DFT results

* rhombohedral CrCuF6 in R-3, #148, element: Cu: PBEsol+U+V mean U by linear response 8.30 eV, mean V to the ligands by linear response 1.26 eV, d share of the valence-band top by PBEsol+U+V 30 %
* monoclinic NiTa2Te3 in C2/m, #12: r2SCAN+rVV10 volume 23.5 Å³ per atom
* tetragonal TiCr2O6 in P4_2/mnm, #136: r2SCAN density 4.69 g/cm³, cohesive energy 5.70 eV/atom, states at Fermi level 0.27 per eV per atom
* tetragonal BiKF4 in P4/mmm, #123: HSE06 computed band gap 4.96 eV
* orthorhombic silver copper sulfide (AgCuS) in Cmcm, #63: HSE06 computed band gap 1.67 eV [expt.: AgCuS (room-temperature orthorhombic (beta), Cmc21): band gap 1.25 eV (powder, 300 K, diffuse reflectance)]
* orthorhombic AlMg2AgS4 in Pmn2_1, #31: HSEsol volume 21.6 Å³ per atom
* tetragonal SnHgTl2Te4 in I-42m, #121: HSEsol volume 31.8 Å³ per atom [expt.: volume 31.54 Å³/atom (175 K, diffraction)]
* monoclinic CuNa3F4 in Cm, #8: r2SCAN+rVV10 energy of formation -2.52 eV per atom
* orthorhombic AlCsSeI2 in Immm, #71: r2SCAN+rVV10 volume 40.0 Å³ per atom
* chalcopyrite copper aluminum disulfide in I-42d, #122: r2SCAN electronic permittivity by r2SCAN 5.97
* monoclinic vanadium(III) bromide (VBr3) in C2/c, #15: r2SCAN+U+rVV10 largest atomic moment 1.79 μB, magnetisation 0.00 T, lead of parallel spins over the best other order -37 meV per magnetic atom
* tetragonal In2NaCsTe4 in I422, #97: r2SCAN+rVV10 density 5.23 g/cm³, energy above competing phases 34 meV/atom, cohesive energy 2.93 eV/atom
* orthorhombic FeLaSr3LiO8 in Amm2, #38: r2SCAN+U energy of formation -2.59 eV per atom
* orthorhombic Mn3SrO4 in Pmmm, #47: r2SCAN+U largest atomic moment 4.20 μB, magnetisation 0.00 T, lead of parallel spins over the best other order -95 meV per magnetic atom
* orthorhombic AuKS2 in Pmmm, #47: HSEsol energy of formation -0.60 eV per atom
* La2CoO5H in P-1: the learned potential PET-OMATPES, at its own relaxed structure and not DFT's volume in a learned potential, at its own relaxed structure 12.09 Å³ per atom, formation energy in a learned potential, at its own relaxed structures -2.564 eV per atom, energy above rivals in a learned potential, at its own relaxed structures 89 meV per atom
* cubic RhZr in Pm-3m, #221: PBE volume 17.9 Å³ per atom [expt.: volume 17.89 Å³/atom (diffraction)]
* cubic VPaF6 in Fm-3m, #225: r2SCAN+U energy of formation -3.69 eV per atom
* hexagonal Pt4CeB in P6/mmm, #191: PBE bulk modulus 180 GPa
* triclinic MnCoF6 in P-1, #2: r2SCAN+U volume 11.8 Å³ per atom
* BiMg2GaS5 in P3m1: r2SCAN energy of formation -1.06 eV per atom
* orthorhombic barium vanadium sulfide (BaVS3) in F222, #22: r2SCAN energy of formation -1.52 eV per atom
* monoclinic Ti7F27 in C2, #5: r2SCAN+U computed least direct gap 1.56 eV
* monoclinic AlZn2CsTe4 in P2, #3: r2SCAN energy of formation -0.72 eV per atom